| crystal | space group | method | remark | result | experiment |
|---|---|---|---|---|---|
| KBaAs | F-43m | HSE | - | ν (Hill average) 0.284; vL (polycrystal) 3.372 km s⁻¹; speed of sound (shear waves, polycrystal) 1.853 km s⁻¹; elastic Debye temperature θD 180.4 K | - |
| HfNb3CN3 | Pm-3m | HSE | - | ν (Hill average) 0.274; vL (polycrystal) 7.541 km s⁻¹; speed of sound (shear waves, polycrystal) 4.205 km s⁻¹; elastic Debye temperature θD 628.6 K | - |
| Zr2MgIn | Pmmm | GGA-PBEsol | - | ν (Hill average) 0.299; vL (polycrystal) 4.753 km s⁻¹; speed of sound (shear waves, polycrystal) 2.546 km s⁻¹; elastic Debye temperature θD 305.7 K | - |
| HfPtCu4 | F-43m | GGA-PBEsol | - | ν (Hill average) 0.330; vL (polycrystal) 4.713 km s⁻¹; speed of sound (shear waves, polycrystal) 2.373 km s⁻¹; elastic Debye temperature θD 336.4 K | - |
| Ta2Mo | Fmmm | GGA-PBEsol | - | ν (Hill average) 0.354; vL (polycrystal) 4.637 km s⁻¹; speed of sound (shear waves, polycrystal) 2.204 km s⁻¹; elastic Debye temperature θD 288.3 K | - |
| Mg2CoAg | P4/mmm | r²SCAN | - | ν (Hill average) 0.275; vL (polycrystal) 5.055 km s⁻¹; speed of sound (shear waves, polycrystal) 2.816 km s⁻¹; elastic Debye temperature θD 374.3 K | - |
| B2 RuAl | Pm-3m | GGA-PBEsol | - | ν (Hill average) 0.276; vL (polycrystal) 6.824 km s⁻¹; speed of sound (shear waves, polycrystal) 3.795 km s⁻¹; elastic Debye temperature θD 532.6 K | Poisson's ratio = 0.28 (polycrystal, experimental column of Table 8) |
| AuIn3 | Pmm2 | GGA-PBEsol | - | ν (Hill average) 0.452; vL (polycrystal) 2.580 km s⁻¹; speed of sound (shear waves, polycrystal) 0.761 km s⁻¹; elastic Debye temperature θD 91.51 K | - |
| TaRhPt | Imm2 | GGA-PBEsol | - | ν (Hill average) 0.331; vL (polycrystal) 4.870 km s⁻¹; speed of sound (shear waves, polycrystal) 2.449 km s⁻¹; elastic Debye temperature θD 330.2 K | - |
| pyrite-type PtP2 | - | GGA-PBEsol | - | ν (Hill average) 0.237; vL (polycrystal) 6.272 km s⁻¹; speed of sound (shear waves, polycrystal) 3.680 km s⁻¹; elastic Debye temperature θD 488.4 K | - |
| ZrFe5 | F-43m | EAM (force field) | - | ν (Hill average) 0.311; vL (polycrystal) 6.308 km s⁻¹; speed of sound (shear waves, polycrystal) 3.302 km s⁻¹; elastic Debye temperature θD 471.6 K | - |
| Cu3PSe4 | P-43m | GGA-PBEsol | - | ν (Hill average) 0.356; vL (polycrystal) 4.391 km s⁻¹; speed of sound (shear waves, polycrystal) 2.078 km s⁻¹; elastic Debye temperature θD 255.9 K | - |
| La2RhGa | Amm2 | GGA-PBEsol | - | ν (Hill average) 0.416; vL (polycrystal) 3.336 km s⁻¹; speed of sound (shear waves, polycrystal) 1.266 km s⁻¹; elastic Debye temperature θD 147.4 K | - |
| TiTaWAl | F-43m | r²SCAN | - | ν (Hill average) 0.338; vL (polycrystal) 5.032 km s⁻¹; speed of sound (shear waves, polycrystal) 2.489 km s⁻¹; elastic Debye temperature θD 327.5 K | - |
| Ti3ZnC | Pm-3m | SG4 | - | ν (Hill average) 0.209; vL (polycrystal) 7.766 km s⁻¹; speed of sound (shear waves, polycrystal) 4.712 km s⁻¹; elastic Debye temperature θD 642.7 K | - |
| CsZn4P2As | P4/mmm | PBEsol+SOC | - | ν (Hill average) 0.250; vL (polycrystal) 3.769 km s⁻¹; speed of sound (shear waves, polycrystal) 2.177 km s⁻¹; elastic Debye temperature θD 259.5 K | - |
| ScRhTe | F-43m | r²SCAN | - | ν (Hill average) 0.310; vL (polycrystal) 5.074 km s⁻¹; speed of sound (shear waves, polycrystal) 2.660 km s⁻¹; elastic Debye temperature θD 322.8 K | - |
| Ti2Al3Ag3 | Pm | GGA-PBEsol | - | ν (Hill average) 0.328; vL (polycrystal) 5.280 km s⁻¹; speed of sound (shear waves, polycrystal) 2.672 km s⁻¹; elastic Debye temperature θD 352.9 K | - |
| MgRuAl | Pmmm | GGA-PBEsol | - | ν (Hill average) 0.288; vL (polycrystal) 6.085 km s⁻¹; speed of sound (shear waves, polycrystal) 3.323 km s⁻¹; elastic Debye temperature θD 420.4 K | - |
| Na2AsH | I4mm | GGA-PBEsol | doubtful: two programs disagree under PBEsol | ν (Hill average) 0.273; speed of sound (shear waves, polycrystal) 2.136 km s⁻¹ | - |
| CaPbF6 | R-3 | GGA-PBEsol | doubtful: two programs disagree under PBEsol | ν (Hill average) -0.010 | - |
| MnPt2 | Immm | GGA-PBEsol | not the ground state | ν (Hill average) 0.342; vL (polycrystal) 4.251 km s⁻¹; speed of sound (shear waves, polycrystal) 2.085 km s⁻¹; elastic Debye temperature θD 287.2 K | - |
| ZrP | Fm-3m | PET-OMAD-S (machine-learned potential) | - | ν (Hill average) 0.313; vL (polycrystal) 6.197 km s⁻¹; speed of sound (shear waves, polycrystal) 3.233 km s⁻¹; elastic Debye temperature θD 411.6 K | - |
| rock-salt ScAs | Fm-3m | r²SCAN | - | ν (Hill average) 0.229; vL (polycrystal) 5.966 km s⁻¹; speed of sound (shear waves, polycrystal) 3.538 km s⁻¹; elastic Debye temperature θD 425.4 K | - |